PBEsol predicts that Sc4P2SbAsO16 in Immm (+2.4% uniaxial strain along [010], other dimensions held) has a median optical transition energy E_med of 8.124 eV, an E_strain of 5.465 meV per atom and an axial stress under uniaxial loading (tensile positive) of 7.233 GPa.

MACE-MPA-0 (machine-learned potential) predicts that Sc4SnAsTe2 in P2/m has a cell volume per atom of 24.5 Å^3/atom.

AM05 gives Li2BaCd2Ge2 in R-3m (+2% [1-100] uniaxial strain, lateral dimensions fixed) a theoretical energy band gap of 0.00 eV.

LDA predicts that LaPd in P63/mmc has a formation energy per atom of -0.70 eV/atom. As measured, LaPd (Cmcm) has a formation enthalpy of -150 kJ/mol (298 K, high temperature calorimetry).

r2SCAN gives CdZn3S3Se in Amm2 a conduction-band effective mass of 0.17 m_0.

AM05 gives Mg4MnSTe4 in I-4 (remark: doubtful: it includes the strain energy of another functional's geometry) a formation energy per atom of -0.72 eV/atom.

PET-OMat-S (machine-learned potential) gives Ru4FeAl3 in P4/mmm (uniaxial strain ∥ [001]: -1.5%) an E_strain of 1.824 meV per atom and an axial stress under uniaxial loading (tensile positive) of -2.956 GPa.

r2SCAN gives Al3S4 in Cmmm a crystallographic density Dx of 2.831 g cm⁻³, a mean NN distance of 2.423 Å, a length of lattice vector a of 7.146 Å, a unit cell dimension b of 9.804 Å, a c lattice constant of 3.503 Å and a mean Al-site bond distance (CN = 6) of 2.461 Å.

MACE-MPA-0 (machine-learned potential) predicts that BaHgBi in P63/mmc has a C44 of 10.42 GPa, an isotropic Poisson ratio (VRH) of 0.418, an isotropic aggregate VP of 1.956 km/s, a polycrystalline shear wave velocity of 0.735 km/s and a Debye temperature derived from elastic moduli of 74.44 K.

r2SCAN predicts that TiCo4Ge3 in I4/mmm has a crystallographic density Dx of 8.538 g cm⁻³, a mean NN distance of 2.476 Å, a length of lattice vector a of 4.114 Å, a c lattice constant of 11.53 Å and a mean Co-site bond distance (CN = 8) of 2.512 Å.

optPBE-vdW gives LaPt2Zn2 in P4/mmm a cell volume per atom of 20.3 Å^3/atom.

HSE06 predicts that FeNiF6 in R-3 (under 8 GPa pressure) (remark: doubtful: the cells may be in different spin or electronic states, so their differences needn't come from the stated change) has a largest local magnetic moment (spin contribution) of 4.291 Bohr magnetons.

MACE-MPA-0 (machine-learned potential) gives In5P2Bi2Sb in C2 a formation energy per atom of -0.09 eV/atom.

sX-LDA gives Cd3Be5S4Se4 in P3m1 (under 8 GPa pressure) a theoretical energy band gap of 1.17 eV.

r2SCAN gives Y2InGaC2O2 in P3m1 a C13 of 90.38 GPa, a C33 of 242.5 GPa, a C44 of 68.67 GPa, an isotropic Poisson ratio (VRH) of 0.264, an isotropic aggregate VP of 6.562 km/s and a polycrystalline shear wave velocity of 3.716 km/s.

r2SCAN gives Lu2Sc6SbAs7 in Imm2 (uniaxial strain ∥ [010]: +1%) an E_strain of 0.967 meV per atom and an axial stress under uniaxial loading (tensile positive) of 1.587 GPa.

r2SCAN gives CuAg5Sn2 in Pm (uniaxial strain ∥ [001]: -0.5%) a cell volume per atom of 18.1 Å^3/atom.

rev-vdW-DF2 predicts that VAg3 in Pm-3m (remark: doubtful: it includes the strain energy of another functional's geometry) has a formation energy per atom of 0.36 eV/atom.

PBEsol predicts that Ba2Al2O5 in P4/mmm has a lowest optical-branch frequency at the BZ center (negative for an imaginary mode) of 105.7 cm⁻¹.

PBEsol gives GaAlPAs in Pmm2 ((100) biaxial strain, ε∥ = +2.25%, ε⊥ = 0) a lowest optical-branch frequency at the BZ center (negative for an imaginary mode) of 98.89 cm⁻¹.

EAM (force field) predicts that Pd2PtCu5 in Cmmm has a Hill-averaged shear modulus GH of 39.75 GPa, an aggregate Young's modulus Y (VRH) of 107.8 GPa, an isotropic Poisson ratio (VRH) of 0.356, an isotropic aggregate VP of 3.877 km/s, a polycrystalline shear wave velocity of 1.835 km/s and a Debye temperature derived from elastic moduli of 263.1 K.

rev-vdW-DF2 predicts that In4S2Se3Te in Pm has a formation energy per atom of -0.47 eV/atom.

r2SCAN predicts that W6Os7 in R-3m has a DOS near EF (about ±0.4 eV) of 0.795 states/eV per atom.

HSE06 predicts that TaAl6 in C2/m has a cell volume per atom of 16.5 Å^3/atom.

LDA gives Fe2P2N3Br3 in P1 a largest local magnetic moment (spin contribution) of 3.014 Bohr magnetons.

r2SCAN+D3(BJ) gives BiInOS2 in P4/nmm a cell volume per atom of 19.7 Å^3/atom.

PBEsol predicts that Nb5Ir4Pd in P4/mmm (+2% uniaxial strain along [001]) has a DOS near EF (about ±0.2 eV) of 0.848 states/eV per atom, an E_strain of 5.800 meV per atom and an axial stress under uniaxial loading (tensile positive) of 6.125 GPa.

r2SCAN gives L10 NiFe in P4/mmm (uniaxial strain ∥ [110]: +0.75%) a lowest optical-branch frequency at the BZ center (negative for an imaginary mode) of 209.3 cm⁻¹.

PBEsol gives YSc2Sn4 in Immm a crystallographic density Dx of 6.239 g cm⁻³, a mean NN distance of 2.941 Å, a length of lattice vector a of 4.143 Å, a unit cell dimension b of 4.189 Å, a c lattice constant of 20.05 Å and an average distance from the Sn site to its first coordination shell of 2.908 Å.

PET-OMat-S (machine-learned potential) predicts that a 2D sheet of WMoS3Se (-1% in-plane uniaxial strain perpendicular to the shortest lattice vector) has a lowest optical-branch frequency at the BZ center (negative for an imaginary mode) of 124.4 cm⁻¹.

r2SCAN gives MgCdSe2 in C2/m a mean Cd-site bond distance (CN = 6) of 2.824 Å.

rMS-RPBEl gives zirconium trisulphide in Cmcm (under 1.5 GPa pressure) a hole effective mass mh* harmonically averaged over directions of 1.089 m_0. Experiment gives ZrS3 (P21/m) at ambient pressure a hole mass of 0.49 m_e (along a, nano-ARPES).